First-principles data

PET-OMAD-S+D3(BJ) (machine-learned potential) gives GaIn5Se6 [Cm] a formation energy of -0.44 eV/atom.
vdW-DF-C09 gives La6IrCo [R-3] a density of states within about 0.2 eV of the Fermi level of 1.084 states/eV per atom.
r2SCAN predicts that SnPb3Se3Te(110) surface [P4mm] (9.4 Å film) has an ionization potential of 4.18 eV.
r2SCAN predicts that Ga2CuPdCa(100) surface [I-4m2] (4.2 Å film) has a mean distance to the nearest neighbour of 2.559 Å, a distance between the film's outermost nuclei of 3.095 Å and a shortest distance between two atoms of 2.476 Å.
MEAM (force field) predicts that Co2Fe7(10-10) surface [P-3m1] (13.7 Å film) has a surface energy of 2.50 J/m2.
HSE06 predicts that RbSbS2 [P-1] has a lattice constant a of 6.674 Å, a lattice constant b of 6.629 Å and a lattice constant c of 12.19 Å. When it is measured, a = 6.473, b = 6.473 Å (experimental cell quoted from the ICSD, on the paper's own axes).
PBEsol gives Ir substituting for Al (IrAl) in Al2ZnO4 spinel (1 in 8) a substitution energy of 6.82 eV.
BLYP predicts that the neutral Zn vacancy (VZn) in ZnCr2C [P63/mmc] (32-atom cell) has a density of states within about 0.4 eV of the Fermi level of 0.937 states/eV per atom and a spin polarisation near the Fermi level of 1.40 %.
HSE06 predicts that Zr4HfC4N [I4/mmm] has a theoretical band gap of 0.00 eV.
mTASK predicts that the (100) surface of NdCoSb2 [P4/nmm] (4.3 Å film) has a magnetic moment of 1.18 μB/atom.
r2SCAN predicts that Zn4Ag4TaSc7 [I4/mmm] (middle pair) has a shortest distance between the two Ta atoms of 3.294 Å.
TM predicts that a sheet of HfSn3S4Se4 [Cm] (2 layers) has an electron affinity of 5.68 eV.
PBEsol predicts that NaLa2TlSe2S2 [P2/m] has a formation energy of -1.60 eV/atom.
MVS predicts that RuNb2Ta2 [I4/mmm] has a theoretical band gap of 0.00 eV.
HSEsol gives neutral P on the As site (PAs) in La8As3PSe4 [R-3m] (32-atom cell) a density of states within about 0.4 eV of the Fermi level of 0.343 states/eV per atom.
PBEsol predicts that Sn2SiGeO8 [I-4m2] has a formation energy of -1.91 eV/atom.
PBEsol predicts that Fe2P2O7 [P21/c] has a largest spin moment on one atom of 3.469 μB.
BLYP predicts that RhSbO4(010) surface [P21/c] (4.6 Å film) has an ionization potential of 6.82 eV.
r2SCAN gives the neutral Rh vacancy (VRh) (site 1 of 5) in Rh14FeMo [P4/mmm] (32-atom cell) a mean outward shift of the defect site's first shell of neighbours of -0.016 Å and a largest shift of a host atom of 0.035 Å.
r2SCAN gives In substituting for Al (InAl) (site 2 of 2) in Al3Pt12Nb [P4/mmm] (1 in 6) a substitution energy of 1.17 eV.
PET-OMat-S (machine-learned potential) predicts that AlTi2(10-10) surface [P63/mmc] (7.8 Å film) has a surface energy of 2.11 J/m2.
PBEsol predicts that Er substituting for Y (ErY) in YB6 [Pm-3m] (1 in 4) has a density of states within about 0.4 eV of the Fermi level of 0.311 states/eV per atom, a spin polarisation near the Fermi level of -64.95 %, a net spin moment of the cell of 2.185 μB and a largest spin moment on one atom of 2.294 μB.
PBEsol predicts that SnIn2Cu4Sb [Pm] has a density of states within about 0.4 eV of the Fermi level of 0.336 states/eV per atom, a shear modulus (Hill average) of 29.20 GPa, a Young's modulus (Hill average) of 78.93 GPa, a highest zone-centre vibration of the computed cell of 201.2 cm⁻¹, an energy of mixing from Cu2InSn and Cu2InSb in the Pmc21 structure of 1.378 meV/atom and a Poisson's ratio (Hill average) of 0.351.
HSE06 gives SnRh3Sr2 [R-3m] a density of states within about 0.4 eV of the Fermi level of 0.398 states/eV per atom.